Calculated properties

Q: What does HISS give for a (11-20)-oriented surface of ordered Ba0.5Sr0.5Te (R3m, No. 160) (11.7 Å film)?
A: The calculated E_g (direct) is 2.815 eV.

Measurements on bulk AsP (alloy, Cmce) find a band gap of 0.23 eV (FTIR absorption).
Q: What does HSEsol give for a sheet of AsP (R-3m) (1 layer)?
A: The calculated E_g (direct) is 2.867 eV.

Task: estimate the DFT (LDA) result for a 2D form of Ga3In3STe5 (Cm, No. 8) (1 layer).
Answer: calculated E_g (direct) 1.102 eV

Q: What does DFT-HSE06 give for a (100)-oriented surface of BGa2N2P (Imm2, No. 44) (8.0 Å film)?
A: The calculated E_g (direct) is 2.515 eV.

Task: estimate the r2SCAN+rVV10 result for a (100)-oriented surface of AgAuCl6Fr2 (I4/mmm, No. 139) (14.5 Å film).
Answer: calculated E_g (direct) 1.450 eV

Task: estimate the HISS result for Cs2KIrF6 (Fm-3m).
Answer: calculated E_g (direct) 5.935 eV

Task: estimate the DFT-HSE06 result for the (010) surface of Rb2In2As2O (C2/m) (4.3 Å film).
Answer: calculated E_g (direct) 1.308 eV

Task: estimate the DFT (LDA) result for the (100) surface of CsGaP (Immm) (3.8 Å film).
Answer: calculated E_g (direct) 1.578 eV

Task: estimate the HSE12s result for CdFHO (Pmn21, No. 31).
Answer: calculated E_g (direct) 4.170 eV

Task: estimate the DFT-HSE06 result for a (110)-oriented surface of AlIn2P3 (Cmc21, No. 36) (4.0 Å film).
Answer: calculated E_g (direct) 3.079 eV

Task: estimate the HSE03 result for a (010)-oriented surface of HgSe3Zn2 (Cc, No. 9) (12.3 Å film).
Answer: calculated E_g (direct) 1.776 eV

Task: estimate the DFT-HSE06 result for a (010)-oriented surface of BrF3RbSb (P-1, No. 2) (13.6 Å film).
Answer: calculated E_g (direct) 4.945 eV

Experiment gives bulk Cs2O (R-3m) a smallest direct gap of 2.2 eV (powder, 4.2 K, optical absorption).
Task: estimate the DFT (LDA) result for a (11-20)-oriented surface of anti-CdCl2-type Cs2O (6.2 Å film).
Answer: calculated E_g (direct) 0.742 eV

Experimentally, bulk O2Si (P42/mnm) has an optical gap of 8.75 eV (single crystal, 290 K, optical absorption threshold).
Q: What does DFT-HSE06 give for a (101)-oriented surface of rutile-type O2Si (9.0 Å film)?
A: The calculated E_g (direct) is 6.097 eV.

Task: estimate the DFT-HSE06 result for a (010)-oriented surface of S2Y (C2/m, No. 12) (8.5 Å film).
Answer: calculated E_g (direct) 2.854 eV

Task: estimate the DFT-HSE06 result for a (100)-oriented surface of BeHg3Te4 (I-42m, No. 121) (9.4 Å film).
Answer: calculated E_g (direct) 1.432 eV

Q: What does HISS give for a (100)-oriented surface of CdS3Zn2 (Imm2, No. 44) (5.8 Å film)?
A: The calculated E_g (direct) is 3.687 eV.

Q: What does HSE03 give for ordered Cd0.5Hg0.5Te (P3m1, No. 156)?
A: The calculated E_g (direct) is 0.414 eV.

Q: What does DFT-HSE06 give for a (100)-oriented surface of Cd2MgS3 (Cmc21, No. 36) (12.2 Å film)?
A: The calculated E_g (direct) is 3.220 eV.

Q: What does DFT-HSE06 give for a (010)-oriented surface of BeCs2O2 (C2/m, No. 12) (11.7 Å film)?
A: The calculated E_g (direct) is 2.918 eV.

Q: What does vdW-DF2 give for a 2D form of F8Ge2Zr (C2/m, No. 12) (2 layers)?
A: The calculated E_g (direct) is 4.864 eV.

Task: estimate the HSEsol result for a (110)-oriented surface of Bi3CuO6 (P2/m, No. 10) (6.3 Å film).
Answer: calculated E_g (direct) 1.924 eV

Q: What does rev-vdW-DF2 give for a sheet of Hf3TiSe8 (R-3m) (2 layers) (remark: doubtful: the gap is so narrow that the bands may be crossed or inverted)?
A: The calculated E_g (direct) is 0.017 eV.

Task: estimate the r2SCAN+rVV10 result for a (100)-oriented surface of ordered In0.6Ga0.4As0.4Sb0.6 (I-4m2, No. 119) (4.4 Å film).
Answer: calculated E_g (direct) 0.626 eV